Simulation summary

formula, space group, case, experimental value, method, remark, result
Ta2AsP, Imm2, -1% biaxial strain in the (001) plane, -, DFT-PBE, -, "density of states within about 0.2 eV of the Fermi level 0.138 states/eV per atom; energy relative to the unstrained cell 3.795 meV/atom; mean in-plane stress, positive in tension -3.594 GPa"
Hf4ZrN5, "R-3m, #166", -, -, DFT-PBE, -, density of states within about 0.2 eV of the Fermi level 0.303 states/eV per atom
SbNbSe4, -, ultrathin sheet, -, DFT-PBEsol, -, density of states within about 0.2 eV of the Fermi level 0.205 states/eV per atom
Ag2CuAl2, "I4/mmm, #139", using the Co2CuAl2 cell parameters, -, DFT (r2SCAN), -, density of states within about 0.2 eV of the Fermi level 0.192 states/eV per atom
Ba2ZrTiSe6, "P-3m1, #164", using the Ba2ZrTiS6 cell parameters, -, DFT-PBE, -, density of states within about 0.2 eV of the Fermi level 0.310 states/eV per atom
HfMoS2Te2, P3m1, -, -, optB88-vdW, -, density of states within about 0.2 eV of the Fermi level 0.354 states/eV per atom
PtNiTe2, "P-3m1, #164", -, -, DFT (LDA), -, density of states within about 0.2 eV of the Fermi level 0.642 states/eV per atom
PtNi3Ge4, "Cmmm, #65", under an applied pressure of 6 GPa, -, WC, -, density of states within about 0.2 eV of the Fermi level 0.463 states/eV per atom
FePt2Ni, "P4/mmm, #123", -, -, DFT-PBE, -, density of states within about 0.2 eV of the Fermi level 1.110 states/eV per atom; mean Fermi velocity 3.479 10⁵ m/s; spin polarisation near the Fermi level -45.70 %; largest spin moment on one atom 2.960 μB
Ti2P4Te, "P-6m2, #187", using the Ti2P4Se cell parameters, -, DFT (LDA), -, density of states within about 0.2 eV of the Fermi level 0.509 states/eV per atom
Ti2NI, "P-6m2, #187", -, -, DFT-PBE, -, density of states within about 0.2 eV of the Fermi level 0.803 states/eV per atom; mean Fermi velocity 2.223 10⁵ m/s
fct FePt, -, "(001) biaxial strain, ε = +0.5%", "FePt (P4/mmm): ordered moment 2.8 μB (for Fe, by neutron diffraction, on a bulk sample)", DFT-PBE, -, "density of states within about 0.2 eV of the Fermi level 0.683 states/eV per atom; mean Fermi velocity 4.942 10⁵ m/s; spin polarisation near the Fermi level -42.77 %; largest spin moment on one atom 2.936 μB; energy relative to the unstrained cell 0.664 meV/atom; mean in-plane stress, positive in tension 1.329 GPa"
tetragonal WSi2, I4/mmm, +2.4% uniaxial strain along [110], -, LDA+SOC, -, density of states within about 0.2 eV of the Fermi level 0.087 states/eV per atom
RuSi2, "Fm-3m, #225", using the CoSi2 cell parameters, -, DFT-PBE, -, density of states within about 0.2 eV of the Fermi level 0.605 states/eV per atom; mean Fermi velocity 6.368 10⁵ m/s; elastic constant C11 316.2 GPa; elastic constant C12 357.3 GPa; elastic constant C44 -40.36 GPa
HfTiIr2Si4, Pm, -1% uniaxial strain along [010], -, rVV10, -, "density of states within about 0.2 eV of the Fermi level 0.564 states/eV per atom; energy relative to the unstrained cell 0.564 meV/atom; uniaxial stress, positive in tension -1.168 GPa"
LiCo2GaO4, "C2/m, #12", "(001) biaxial strain, ε = +1%", -, WC, doubtful, density of states within about 0.2 eV of the Fermi level 0.080 states/eV per atom
Ti2SiGe, "P-6m2, #187", -, -, DFT (r2SCAN), doubtful, density of states within about 0.2 eV of the Fermi level 0.329 states/eV per atom
Sn2P, "I4_1/amd, #141", -, -, DFT-PBE, -, density of states within about 0.2 eV of the Fermi level 0.395 states/eV per atom
Pt5PdGe2Si, Amm2, at 3 GPa, -, r2SCAN+rVV10, -, density of states within about 0.2 eV of the Fermi level 0.209 states/eV per atom
NaLiCo2O4, "Pmm2, #25", [001] axis strained uniaxially by -1.6%, -, DFT-PBE, doubtful, density of states within about 0.2 eV of the Fermi level 0.420 states/eV per atom
TaMoW2, Pmmm, -, -, optB88-vdW, -, density of states within about 0.2 eV of the Fermi level 0.425 states/eV per atom; mean Fermi velocity 7.471 10⁵ m/s
ZrAlB4, "Pmmm, #47", -, -, DFT-PBEsol, -, density of states within about 0.2 eV of the Fermi level 0.161 states/eV per atom
B2NSb, "R3m, #160", -, -, DFT (r2SCAN), -, density of states within about 0.2 eV of the Fermi level 0.168 states/eV per atom; mean Fermi velocity 4.193 10⁵ m/s
Sr2RuFeO6, "P4/mmm, #123", -, -, revPBE+U, -, density of states within about 0.2 eV of the Fermi level 0.256 states/eV per atom; spin polarisation near the Fermi level 22.29 %; largest spin moment on one atom 4.259 μB